DFT results

- orthorhombic CrO3 in Ama2: DFT (PBE) computed Eg (direct) 1.986 eV; vs expt.: band gap 2.0 eV
- orthorhombic Ba3HfZr2O9 in Cmm2, fixed Ba3HfTi2O9 cell: r2SCAN meta-GGA computed Eg (direct) 4.076 eV
- trigonal PbSi7C8 in P3m1, uniaxial [0001] strain of -3%: GFN1-xTB (tight binding) computed Eg (direct) 2.431 eV
- Ga4TeSe3 in P-3m1, P-3m1 order with 17% unlike pairs: r²SCAN+D3(BJ) computed Eg (direct) 0.948 eV
- trigonal InGa2ScN4 in P3m1, uniaxial [0001] strain of +1%: GW (G0W0@PBE) computed Eg (direct) 1.915 eV
- cubic PbTiO3 in Pm-3m, started as Pm-3m: GW (G0W0@LDA) computed Eg (direct) 2.822 eV
- Sb2STe2, two-dimensional (2D) nanosheet: DFT (PBE) computed Eg (direct) 0.880 eV
- tetragonal PbGeSi14 in P-42m, uniaxial [001] strain of +1.6%: TASK computed Eg (direct) 0.329 eV
- rhombohedral BiSbTe3 in R3m: GW (G0W0@PBE) (remark: doubtful: the k-mesh, or the interpolation on it, may be too coarse) computed Eg (direct) 0.275 eV
- rhombohedral Ga4AlP2As3 in R3m: DFT-LDA computed Eg (direct) 0.988 eV
- trigonal GaBiO4 in P3121: DFT (PBEsol) computed Eg (direct) 0.996 eV
- tetragonal In2PAs in P-4m2: B3PW91 computed Eg (direct) 1.258 eV
- trigonal MgZnSe2 in P3m1, biaxial ε∥ = -1.6%, (0001) plane: PBEsol+D3(BJ) computed Eg (direct) 1.854 eV
- ZnTe: DFT-LDA computed Eg (direct) 1.294 eV; vs expt.: band gap 2.26 eV (298 K)
- monoclinic Mn2PI in Cm: HSE06 hybrid DFT computed Eg (direct) 2.347 eV, largest single-site spin moment (m_max) 4.274 μ_B
- wurtzite MgTe, biaxial ε∥ = -2.4%, (0001) plane: HSEsol computed Eg (direct) 3.144 eV; vs expt.: unstrained MgTe (β, wurtzite, P63mc): band gap 3.49 eV (direct)
- SrAl2ZrO6 in R32: PBE0 computed Eg (direct) 5.887 eV
- ceria (CeO2), uniaxial [110] strain of -1%: PBE+D3(BJ)+SOC computed Eg (direct) 1.852 eV; vs expt.: unstrained CeO2 (cubic fluorite, Fm-3m): smallest direct gap 3.27 eV (powder, UV-vis absorption)
- AlAs: PBE+D3(BJ) computed Eg (direct) 2.048 eV; vs expt.: smallest direct gap 3.03 eV (zinc blende, 300 K)
- rhombohedral Bi3SbTe6 in R3m: HSE06 hybrid DFT computed Eg (direct) 0.654 eV
- SbSc2BN4 in Cm, at 5 GPa: DFT (PBE) computed Eg (direct) 1.369 eV
- tetragonal CGeSi14 in P-42m: HSE06 hybrid DFT computed Eg (direct) 0.861 eV
- ZrS2 in P42/nmc: PBE+D3(BJ) computed Eg (direct) 0.876 eV
- In3Al4P5As2 in Cm: HSE06@PBE computed Eg (direct) 1.856 eV